Calculated properties

With HSE, we obtain for CsScInF7 [Pmma, No. 51] a calculated band gap of 6.60 eV. With r²SCAN, we obtain for CsNa5O3 [Cmc2_1, No. 36] a calculated band gap of 2.64 eV. With HSE, we obtain for Sr2BiF [P4/mmm, No. 123] a calculated band gap of 0.62 eV. With DD-r²SCANH, we obtain for antiperovskite lithium oxychloride a calculated band gap of 8.32 eV. Calculations on zirconium(IV) nitride [P6_3/m, No. 176] with r²SCAN yield a calculated band gap of 1.72 eV. Experiment gives Zr3N4 (cubic Th3P4 type, I-43d) a band gap of 1.6 eV (direct; spectroscopy combined with theory, soft X-ray spectroscopy). With GW (G0W0@r²SCAN), we obtain for Cs2IBr [Fm-3m] (start: r²SCAN) a calculated band gap of 6.81 eV. Calculations on TlLaSe2 [R-3m] with HSE yield a calculated band gap of 2.09 eV. Calculations on MnClF [P3m1] with r²SCAN+rVV10 yield a calculated band gap of 3.15 eV. With G0W0 with spin-orbit coupling, we obtain for elpasolite cesium sodium bismuth chloride a calculated band gap of 5.21 eV. In experiments on Cs2NaBiCl6 (Fm-3m), the optical gap is 3.1 eV (powder, diffuse reflectance). With r²SCAN, we obtain for InOCl [P4/nmm] a calculated band gap of 2.07 eV. Calculations on Dy2TeO6 [P321, No. 150] with r²SCAN (remark: 4f levels left out) yield a calculated band gap of 4.01 eV. With HSE, we obtain for thallium uranate [Cmce, No. 64] a calculated band gap of 3.32 eV.